Simulation summary

* monoclinic ordered Mg0.5Zn0.5O (space group #8): optB88-vdW calculated smallest direct gap 2.032 eV; vs measured: Mg0.5Zn0.5O (alloy, P63mc): band gap = 4.5 eV (film)
* tetragonal CuBiSeO (space group #129): HSE06 hybrid DFT calculated smallest direct gap 1.200 eV
* HT-clinoenstatite magnesium metasilicate, (001) face, 9.9 Å film: HSE06@PBE calculated smallest direct gap 4.908 eV; vs measured: bulk MgSiO3 (enstatite, Pbca): band gap = 8.8 eV (300 K, normal-incidence specular reflectance)
* orthorhombic Ga2InP3 (space group #36), (110) face, 11.7 Å film: HSE06@PBE calculated smallest direct gap 2.301 eV
* matlockite-type calcium hydride bromide, freestanding sheet, 1 layer: HSE06@PBE calculated smallest direct gap 5.569 eV
* monoclinic ordered In0.75Ga0.25Se (space group #8), freestanding sheet, 2 layers: HSE06@PBE calculated smallest direct gap 1.700 eV
* trigonal ordered ZnS0.5Te0.5 (space group #156), (11-20) face, 6.1 Å film: HSE06 hybrid DFT calculated smallest direct gap 3.176 eV
* rhombohedral AlInO3 (space group #161), (11-20) face, 7.7 Å film: HSE06@PBE calculated smallest direct gap 3.308 eV
* rhombohedral ordered TiPtGe0.5Si0.5 (space group #160), (11-20) face, 8.3 Å film: HSE03 (remark: doubtful: the step to a band edge, which was taken from another method's bands, may not hold here) calculated smallest direct gap 0.336 eV
* SiO2, (100) film, about 13 Å thick: PBEsol+D3(BJ) calculated smallest direct gap 4.518 eV
* orthorhombic hafnium silicate (space group #65), (010) face, 9.8 Å film: HSE06@PBE calculated smallest direct gap 2.990 eV
* trigonal AlBN2 (space group #156), (11-20) face, 5.7 Å film: PBE0@PBE calculated smallest direct gap 4.257 eV
* gamma-yttrium disilicate: r2SCAN meta-GGA calculated smallest direct gap 5.670 eV
* rock salt strontium oxide (space group #225): HSE06@PBE calculated smallest direct gap 5.092 eV; vs measured: smallest direct gap = 5.79 eV (NaCl structure, 2 K, at X)
* tetragonal ordered Sr0.5Ca0.5TiO3 (space group #121), (100) face, 8.1 Å film: DFT (PBEsol) calculated smallest direct gap 2.488 eV
* rhombohedral ordered Sc0.5Ga0.5N (space group #166): HSE06 hybrid DFT calculated smallest direct gap 4.306 eV
* PbTiCl6 (space group R3), sheet, 2 layers: DFT-LDA (remark: doubtful: the cells may differ in a second way, such as a distortion that only some of them made, so their differences needn't come from the stated change) calculated smallest direct gap 1.884 eV
* monoclinic ordered Hf0.5Zr0.5S2 (space group #11): DFT (PBEsol) calculated smallest direct gap 0.825 eV
* Al2PAs (space group R3m), (11-20) surface, 3.9 Å film: HSEsol calculated smallest direct gap 2.930 eV
* ordered In0.5Ga0.5As, (100)-oriented slab, about 12 Å thick ({11-20} on the underlying hexagonal axes), with Sb for the outermost As: DFT (PBEsol) calculated smallest direct gap 0.918 eV
* rhombohedral ordered GaP0.6As0.4 (space group #160), (11-20) face, 7.9 Å film: PBE0 calculated smallest direct gap 2.995 eV; vs measured: GaP0.6As0.4 (alloy, F-43m): smallest direct gap = 2.16 eV (polycrystal, 1e+17 carriers per cm³, 300 K, electroreflectance)
* BiSbSeTe2 (space group R3m), sheet, 1 layer: HSE06@PBE calculated smallest direct gap 1.436 eV
* GaN (space group R-3m), (11-20) surface, 6.3 Å film: DFT (PBEsol) calculated smallest direct gap 0.609 eV; vs measured: bulk GaN (hexagonal, P63mc): band gap = 3.4 eV
* alpha-LiAlO2 (space group R-3m), (11-20) surface, 4.2 Å film: HSE06@PBE calculated smallest direct gap 4.147 eV
* orthorhombic Sn2CGe (space group #31), (100) face, 7.8 Å film: DFT (PBEsol) calculated smallest direct gap 0.530 eV
* ε-InSe (space group P-6m2), sheet, 1 layer: rSCAN calculated smallest direct gap 2.131 eV; vs measured: InSe (P-6m2): optical gap = 1.9 eV (film, 2 layers, 300 K, photoluminescence)
* rhombohedral GaBiO3 (space group #161), (11-20) face, 8.3 Å film: r2SCAN+rVV10 calculated smallest direct gap 2.638 eV
* AlN (space group F-43m), (110) surface, 4.7 Å film: PBE0@PBE calculated smallest direct gap 4.077 eV; vs measured: AlN (F-43m): smallest direct gap = 5.93 eV (film, spectroscopic ellipsometry)
* theta-alumina, (110) face, 8.6 Å film: HSE06@PBE calculated smallest direct gap 5.008 eV; vs measured: bulk Al2O3 (α (sapphire), R-3c): band gap = 8.8 eV
* tetragonal ordered Sn0.25Si0.25Ge0.5 (space group #122), (110) face, 6.2 Å film, hydrogen-capped: HSE06@PBE calculated smallest direct gap 2.033 eV
* HfZrO4 (space group P21), (001) surface, 15.9 Å film: HSE06@PBE calculated smallest direct gap 4.251 eV
* rhombohedral ordered CsCl0.5Br0.5 (space group #166): HSE06@PBE calculated smallest direct gap 5.555 eV